compound & space group & system & method & remark & result & expt. \\
\hline
hexagonal BaNiO₃ & P6₃mc & Ge_Ni defect, on 1 of 6 sublattice sites & PBEsol+U & - & theoretical widest gap near the Fermi level 1.476 eV; theoretical gap between filled and empty levels 1.476 eV & - \\
Hg$_3$As$_2$Cl$_2$ & No. 2 & neutral As vacancy (V$_\text{As}$), 35-atom cell & HSE06+D3(BJ) & - & theoretical widest gap near the Fermi level 1.230 eV; theoretical gap between filled and empty levels 0.000 eV & - \\
hexagonal LiCdBO$_3$ & - & Sb substituting for Cd (Sb$_\text{Cd}$), 1 in 6 & HSE06 hybrid DFT & - & theoretical widest gap near the Fermi level 2.452 eV; theoretical gap between filled and empty levels 0.000 eV & - \\
MgCd$_2$O$_3$ & No. 36 & Zn substituting for Cd (Zn$_\text{Cd}$), 1 in 12 & r2SCAN50 & - & theoretical widest gap near the Fermi level 5.406 eV; theoretical gap between filled and empty levels 5.406 eV & - \\
YScN$_2$ & No. 12 & - & HSE06 hybrid DFT & - & theoretical widest gap near the Fermi level 1.018 eV; theoretical gap between filled and empty levels 1.018 eV & - \\
ZnGaAlS4 & I-4 & Tl substituting for Zn, 1 in 5 & r2SCAN+D3(BJ)-ATM & - & theoretical widest gap near the Fermi level 1.552 eV; theoretical gap between filled and empty levels 0.395 eV & - \\
Sc5Al3N8 & P2/m & neutral Sc vacancy (site 2 of 4), 32-atom cell & DFT-LDA & - & theoretical widest gap near the Fermi level 0.794 eV; theoretical gap between filled and empty levels 0.000 eV & - \\
2H-ScCuO2 & P63/mmc & Cr substituting for Sc, 25% Cr & PBEsol+U+SOC & - & theoretical widest gap near the Fermi level 1.853 eV; theoretical gap between filled and empty levels 1.853 eV & undoped ScCuO2 (phase not stated): optical gap = 3.3 eV \\
Hg$_3$Zn$_4$S$_7$ & No. 119 & Te substituting for S (Te$_\text{S}$) (site 2 of 4), 1 in 14 & HSEsol+SOC & - & theoretical widest gap near the Fermi level 1.244 eV; theoretical gap between filled and empty levels 1.244 eV & - \\
NbVO$_5$ & No. 62 & - & r2SCAN meta-GGA & - & theoretical widest gap near the Fermi level 2.334 eV; theoretical gap between filled and empty levels 2.334 eV & - \\
wurtzite-stannite Cu$_2$CdSiSe$_4$ & - & Bi substituting for Cd (Bi$_\text{Cd}$), 1 in 4 & WC & doubtful & theoretical widest gap near the Fermi level 0.354 eV & - \\
SrMnF$_5$ & No. 15 & Co substituting for Mn (Co$_\text{Mn}$), 1 in 4 & HSE06 hybrid DFT & not the ground state; doubtful & theoretical widest gap near the Fermi level 2.170 eV & - \\
monoclinic NaYP₂O₇ & P2₁ & Sb_P defect (site 1 of 2), on 1 of 8 sublattice sites & B3LYP & - & theoretical widest gap near the Fermi level 5.819 eV; theoretical gap between filled and empty levels 5.819 eV & - \\
HfTiS$_4$ & - & Nb substituting for Hf (Nb$_\text{Hf}$) in a sheet, 1 in 6 & HSE06 hybrid DFT & - & theoretical widest gap near the Fermi level 0.940 eV; theoretical gap between filled and empty levels 0.000 eV & - \\
SiN2 & Pa-3 & F substituting for N, 1 in 16 & GW (G0W0@HSE06) & - & theoretical widest gap near the Fermi level 6.276 eV; theoretical gap between filled and empty levels 6.276 eV & - \\
GaAl$_5$As$_3$Sb$_3$ & No. 156 & Si substituting for As (Si$_\text{As}$) (next to 3 Al and 1 Ga), 1 in 12 & HSE06 hybrid DFT & - & theoretical widest gap near the Fermi level 0.950 eV; theoretical gap between filled and empty levels 0.000 eV & - \\
Cd4S3Se & P-4m2 & Cl substituting for S (site 1 of 2), 1 in 12 & DFT (PBEsol) & - & theoretical widest gap near the Fermi level 0.769 eV; theoretical gap between filled and empty levels 0.000 eV & - \\
Cs$_3$Au$_2$I & No. 123 & - & HSE06 hybrid DFT & - & theoretical widest gap near the Fermi level 1.984 eV; theoretical gap between filled and empty levels 1.984 eV & - \\
In$_2$Ga$_3$Al$_3$P$_8$ & No. 6 & Zn substituting for In (Zn$_\text{In}$) (site 1 of 2), 1 in 4 & HSE06 hybrid DFT & - & theoretical widest gap near the Fermi level 1.952 eV; theoretical gap between filled and empty levels 0.000 eV & - \\
CdGa$_2$Se$_2$Te$_2$ & No. 5 & neutral Te-on-Se antisite (Te$_\text{Se}$), 35-atom cell & DFT-LDA & - & theoretical widest gap near the Fermi level 0.939 eV; theoretical gap between filled and empty levels 0.939 eV & - \\
WMoS$_2$Se$_2$ & No. 31 & Ga substituting for W (Ga$_\text{W}$), 1 in 4 & HSE06 hybrid DFT & - & theoretical widest gap near the Fermi level 0.306 eV; theoretical gap between filled and empty levels 0.000 eV & WMoS2Se2 (alloy, P63/mmc): optical gap = 1.74 eV (nanostructure, UV-Vis absorbance) \\
Pb$_2$GeBr$_6$ & No. 162 & Sb substituting for Pb (Sb$_\text{Pb}$), 1 in 6 & DD-RSH-CAM & doubtful: the cell's symmetry or starting geometry may have kept it from a lower structure & theoretical widest gap near the Fermi level 1.700 eV; theoretical gap between filled and empty levels 1.345 eV; net spin moment of the cell 1 μB; largest spin moment on one atom 0.511 μB & - \\
SnTiO$_3$ & No. 2 & - & HSE06 hybrid DFT & - & theoretical widest gap near the Fermi level 1.893 eV; theoretical gap between filled and empty levels 1.893 eV & SnTiO3 (R-3): band gap = 1.82 eV (powder, diffuse reflectance) \\
ScBiSe$_3$ & No. 160 & Ti substituting for Sc (Ti$_\text{Sc}$), 14.3% Ti & HSE06+D3(BJ) & doubtful & theoretical widest gap near the Fermi level 1.643 eV & - \\
In$_3$GaP$_2$As$_2$ & No. 160 & - & HISS & - & theoretical widest gap near the Fermi level 1.102 eV; theoretical gap between filled and empty levels 1.102 eV & - \\
chalcopyrite ZnSiAs$_2$ & - & Ti substituting for Si (Ti$_\text{Si}$), 12.5% Ti & r2SCAN meta-GGA & - & theoretical widest gap near the Fermi level 1.056 eV; theoretical gap between filled and empty levels 1.056 eV & undoped ZnSiAs2 (chalcopyrite, I-42d): band gap = 1.74 eV (300 K) \\
In5NP4 & I-4 & neutral In-on-P antisite, 30-atom cell & HSE06 hybrid DFT & - & theoretical widest gap near the Fermi level 0.312 eV; theoretical gap between filled and empty levels 0.299 eV & - \\
KMgSbCl$_6$ & No. 149 & - & HSE06 hybrid DFT & - & theoretical widest gap near the Fermi level 4.275 eV; theoretical gap between filled and empty levels 4.275 eV & - \\
ScGa$_4$AlN$_6$ & No. 156 & - & evGW0@r2SCAN & - & theoretical widest gap near the Fermi level 3.804 eV; theoretical gap between filled and empty levels 3.804 eV & - \\
orthorhombic perovskite ZnGeO$_3$ & - & Pb substituting for Zn (Pb$_\text{Zn}$), 1 in 8 & DFT (PBEsol) & doubtful & theoretical widest gap near the Fermi level 0.802 eV & - \\
wurtzite ZnO & - & Te substituting for O (Te$_\text{O}$), 1 in 24 & r2SCAN meta-GGA & - & theoretical widest gap near the Fermi level 0.935 eV; theoretical gap between filled and empty levels 0.935 eV & undoped ZnO (wurtzite, P63mc): band gap = 3.37 eV (bulk) \\
Al2S3 & I41md & - & RS-DDH & - & theoretical widest gap near the Fermi level 5.042 eV; theoretical gap between filled and empty levels 5.042 eV & Al2S3 (P61): band gap = 4.1 eV \\